r2SCAN+rVV10 run on Zr3Co6Al2In (Immm) finished: calculated electronic band gap = 0.00 eV
r2SCAN run on AlScGe2O7 (C2) finished: calculated electronic band gap = 4.74 eV
HSE06 run on ZnCu2SnTe3Se (Cm) (remark: doubtful) finished: calculated electronic band gap = 0.57 eV
optB88-vdW run on CrMn2Ni (P4/mmm), +1.5% uniaxial strain along [100], other dimensions held (remark: doubtful) finished: calculated electronic band gap = 0.00 eV
PBEsol run on Fe2Co3Si (P-3m1) finished: calculated electronic band gap = 0.00 eV
r2SCAN run on Pb2GeSi2 (R-3m), on the lattice of Sn2GeSi2 finished: calculated electronic band gap = 0.00 eV
r2SCAN+SOC run on RuRhPtAl3 (Amm2), (001) plane strained biaxially by +3% finished: calculated electronic band gap = 0.00 eV
PBEsol run on Fr2ZnF5 (P4/mmm), +2% uniaxial strain along [110], other dimensions held finished: calculated electronic band gap = 0.00 eV
PBEsol run on Al2Rh (Pmmm), lattice parameters set to Al2Cu values finished: calculated electronic band gap = 0.00 eV
HSE06 run on Ta2Si (I4/mcm), +3% biaxial strain in the (001) plane finished: calculated electronic band gap = 0.00 eV; vs lab value: unstrained Ta2Si (I4/mcm): band gap = 0 eV (metallic, no gap)
GW (G0W0 from r2SCAN) run on InAlP2 (P-4m2), (001) plane strained biaxially by +1% finished: calculated electronic band gap = 2.45 eV; vs lab value: In0.5Al0.5P (zincblende random alloy, F-43m): smallest direct gap = 2.6 eV (film, low-temperature optical absorption)
HSE06 run on chalcopyrite MgSiP2 (I-42d), +3% uniaxial strain along [100], other dimensions held finished: calculated electronic band gap = 2.01 eV; vs lab value: unstrained MgSiP2 (chalcopyrite, I-42d): band gap = 2.03 eV (298 K, pseudodirect, E perpendicular to c, photoconductivity)
CAM-B3LYP run on Cs2Li4Br5Cl (I-42m) finished: calculated electronic band gap = 8.87 eV
CAM-B3LYP run on chalcopyrite ZnSiN2, pressure: 2.5 GPa finished: calculated electronic band gap = 7.87 eV
HISS+SOC run on ScZrNi2 (P4/mmm) finished: calculated electronic band gap = 0.00 eV
PBEsol run on Ti6InSn (Pm-3) finished: calculated electronic band gap = 0.00 eV
r2SCAN run on CdCo2O3 (P3m1) (remark: not the ground state) finished: calculated electronic band gap = 0.00 eV
GW (G0W0 from r2SCAN) run on Zn3STe2 (Cc) finished: calculated electronic band gap = 2.48 eV
r2SCAN-L run on TiNbIn2 (P4/mmm) finished: calculated electronic band gap = 0.00 eV
GLLB-SC run on SrCaSn (Pnma) finished: calculated electronic band gap = 1.00 eV
HSE06 run on NaSrP (F-43m) finished: calculated electronic band gap = 2.32 eV
rVV10 run on CsRbI2 (P-6m2) finished: calculated electronic band gap = 3.09 eV
HSEsol run on NiAu2In (P4/mmm) finished: calculated electronic band gap = 0.00 eV
HSE06 run on K3RbCl4 (Cmmm) finished: calculated electronic band gap = 6.33 eV
LDA run on ScIn2AlN4 (Amm2) finished: calculated electronic band gap = 1.29 eV
HSE06 run on CsNaZnS2 (I-4m2) finished: calculated electronic band gap = 3.04 eV
HSE12s run on HfZrS4 (C2/m), uniaxially strained by -4.5% along [010] finished: calculated electronic band gap = 1.20 eV
SCAN0 run on Al5B2P2Sb5 (R3m) finished: calculated electronic band gap = 0.49 eV
r2SCAN+D3(BJ) run on In3GaSe3S (Cm), +0.5% uniaxial strain along [001] finished: calculated electronic band gap = 0.98 eV
HSE06 run on Mg3BN3 (P4/mmm) finished: calculated electronic band gap = 1.25 eV
HSE06 run on InGaS2 (Ima2) finished: calculated electronic band gap = 1.34 eV
PBEsol run on Ba2Ag2Al (Immm), lattice parameters set to Sr2Ag2Al values finished: calculated electronic band gap = 0.00 eV